Simulation summary

Q: What does HSE06 hybrid DFT give for gold cobalt indium sulfide (AuCo$_4$InS$_8$) in No. 216 (pressurized to 4 GPa)?
A: The calculated E$_g$^dir is 1.704 eV.

Q: What does PET-OMat-S (machine-learned potential) give for lithium bismuth sulfide (LiBiS$_2$) in No. 38 (remark: without LO-TO splitting)?
A: The maximum zone-center phonon frequency (no LO-TO splitting) is 363 1/cm.

Q: What does r2SCAN meta-GGA give for Pt4GePb in P-6m2?
A: The electronic density of states near the Fermi level (within about 0.2 eV) is 0.560 states/eV per atom.

Task: estimate the PET-OMat-S (machine-learned potential) result for vanadium sesquioxide in No. 206.
Answer: average volume per atom 11.0 A^3/atom
Measurements on V2O3 (R-3c) find a volume of 9.91 Å³/atom (diffraction).

Q: What does PBE0@PBE give for indium gallium aluminum phosphide (InGaAlP$_3$) in No. 8 (ε$_{biax}$ = +1.6% in the (100) plane)?
A: The calculated E$_g$^dir is 2.852 eV.

Q: What does GGA-PBEsol give for the Lu-Mn-Al compound LuMn$_4$Al$_8$ in No. 139 (pressurized to 4 GPa)?
A: The relative volume change is -2.577 %.

Q: What does r2SCAN meta-GGA give for magnesium cadmium zinc oxide (Mg$_2$CdZnO$_4$) in No. 99?
A: The average volume per atom is 10.6 A^3/atom.

Q: What does DFT-LDA give for zinc-blende cadmium sulfide in No. 216?
A: The calculated E$_g$^dir is 0.937 eV.
In the lab, CdS (F-43m) shows a band gap of 2.42 eV (sphalerite, 298 K).

Task: estimate the GGA-PBEsol result for potassium yttrium tin oxide (KYSn$_2$O$_6$) in No. 123.
Answer: average volume per atom 13.0 A^3/atom

Q: What does GGA-PBE give for calcium lead manganese oxide (Ca$_2$PbMnO$_6$) in No. 87?
A: The average volume per atom is 12.7 A^3/atom.

Q: What does SevenNet-0+D3(BJ) (machine-learned potential) give for scandium indium gallium oxide (ScIn$_2$GaO$_6$) in No. 148 (R$\bar{3}$-type order, 100% pairs of dissimilar atoms)?
A: The bulk modulus is 171 GPa.

Q: What does r2SCAN meta-GGA give for LuBi2O4Cl in P4/mmm?
A: The stiffness matrix element C13 is 32.55 GPa, the stiffness matrix element C33 is 93.81 GPa, the stiffness matrix element C44 is 25.87 GPa, the VRH Poisson's ratio is 0.270, the longitudinal sound velocity v$_l$ (polycrystalline) is 4.016 km s⁻¹ and the polycrystalline shear wave velocity is 2.253 km s⁻¹.